Calculated properties

Task: estimate the r2SCAN result for BeCaSbH [P3m1, No. 156].
Answer: unit-cell parameter a 4.126 angstrom, length of lattice vector c 4.726 angstrom, mass density 4.096 g cm⁻³ and mean distance to the closest neighbouring atom 1.947 angstrom

Task: estimate the r2SCAN result for Mg4Se3O [Pm-3m].
Answer: mass density 4.029 g cm⁻³, mean distance to the closest neighbouring atom 2.623 angstrom, unit-cell parameter a 5.245 angstrom, average nearest-neighbor distance around O (CN = 6) 2.623 angstrom and average nearest-neighbor distance around Se (CN = 6) 2.623 angstrom

Task: estimate the optB88-vdW result for BaNb2O6 [C2/m].
Answer: heat of formation -3.15 eV/atom

Measurements on HfO2 (Fm-3m) find a volume of 11.15 Å³/atom (diffraction).
Task: estimate the PET-OMAD-S+D3(BJ) (machine-learned potential) result for cubic hafnia.
Answer: atomic volume 10.4 Å^3/atom